Simulation summary

- Au: DFT (PBE) compression modulus 140 GPa; vs experimental value: bulk modulus 173.2 GPa (298 K, isothermal)
- TiTaRu₂ [P4/mmm]: PET-OMat-S (machine-learned potential) compression modulus 225 GPa
- BeMgO₂ [P3m1]: SevenNet-0 (machine-learned potential) compression modulus 136 GPa
- Al₆PAs₄Sb [R3]: PET-OMAD-S (machine-learned potential) compression modulus 66 GPa
- NaCl-type AlP: SevenNet-l3i5 (machine-learned potential) compression modulus 102 GPa; vs experimental value: AlP (F-43m): bulk modulus 95 GPa
- Ru₃Co₂Ni [P3̄m1]: SevenNet-0 (machine-learned potential) compression modulus 245 GPa
- Nb₃V₃As₂ [R32]: DFT (PBE) compression modulus 181 GPa
- cuprite (Cu₂O): PBE+D3(BJ) compression modulus 122 GPa; vs experimental value: bulk modulus 112 GPa (cuprite, simple cubic, quoted earlier experiment)
- GdY [R3̄m]: PET-OMat-S (machine-learned potential) (remark: not the ground state) compression modulus 34 GPa
- HfWSi₄ [F222]: PET-MAD-S 1.6 (machine-learned potential) compression modulus 157 GPa
- CsCl-type RuTi: revPBE compression modulus 208 GPa
- SnTiSSe₃ [P3m1]: PET-MAD-S 1.6+D3(BJ) (machine-learned potential) compression modulus 39 GPa
- NbCo2Ni [P4/mmm]: PET-OMat-S (machine-learned potential) compression modulus 178 GPa
- D022 TaAl₃: DFT (PBE) compression modulus 132 GPa
- Ta₂W₃C₂N₃ [P3m1]: PET-OMAD-S (machine-learned potential) compression modulus 353 GPa
- rock-salt CdTe [Fm3̄m]: DFT (PBE) compression modulus 48 GPa; vs experimental value: bulk modulus 68.7 GPa (6-coordinate, high-pressure phase)
- L12 PdPt₃: r2SCAN meta-GGA compression modulus 252 GPa
- Na2PNO6 [Pm]: SevenNet-0 (machine-learned potential) compression modulus 15 GPa
- Zr₂CTl MAX phase: r2SCAN meta-GGA compression modulus 125 GPa
- WS₃ [P6/mmm]: PET-OMAD-S (machine-learned potential) compression modulus 76 GPa
- La2PN [P4/mmm], on the lattice of Y2PN: MACE-MPA-0 (machine-learned potential) compression modulus 179 GPa
- Ca6PAs3 [R-3m]: DFT (PBEsol) compression modulus 40 GPa
- trigonal K₃NaSe₂O₈: SevenNet-0+D3(BJ) (machine-learned potential) compression modulus 34 GPa
- B₄P₃N [P4̄3m]: PBE+D3 compression modulus 191 GPa